Calculated properties

- BiTh2O2I (space group P4mm, No. 99): MACE-MPA-0 (machine-learned potential) volume 22.5 Å³ per atom
- Ag2CuSn (space group Pmm2), +1% uniaxial strain along [001]: DFT (PBEsol) volume 16.9 Å³ per atom
- NiAs-type MoN (space group P63/mmc): DFT (PBE) volume 10.1 Å³ per atom; vs measured: MoN (P63mc): volume 10.01 Å³/atom (diffraction)
- ZrGe2SiSe8 (space group Imm2, No. 44), at 4 GPa: r2SCAN meta-GGA volume 22.5 Å³ per atom
- PdAg (space group P3m1, No. 156), -1.2% biaxial strain in the (11-20) plane: EAM (force field) volume 15.7 Å³ per atom
- TiNbS4 (space group Pmn21, No. 31): MACE-MPA-0 (machine-learned potential) (remark: doubtful: it relaxed to a cell whose proportions differ from the given one's by over 8%) volume 20.1 Å³ per atom
- RuGe (space group Pm-3m, No. 221), +1.2% uniaxial strain along [001]: PET-OMat-S (machine-learned potential) volume 14.1 Å³ per atom
- AlBiO3 (space group R3m, No. 160), -2% biaxial strain in the (0001) plane: DFT (PBE) volume 11.1 Å³ per atom
- MnLiF3 (space group R-3c, No. 167): MACE-MPA-0 (machine-learned potential) (remark: not the ground state) volume 12.7 Å³ per atom
- TaSi3C4 (space group Cm): PET-OMat-S (machine-learned potential) volume 11.0 Å³ per atom
- AlGaNAs (space group Pmm2, No. 25): PET-MAD-S 1.6 (machine-learned potential) volume 16.1 Å³ per atom
- BaBF4I (space group F-43m, No. 216): LAK volume 19.3 Å³ per atom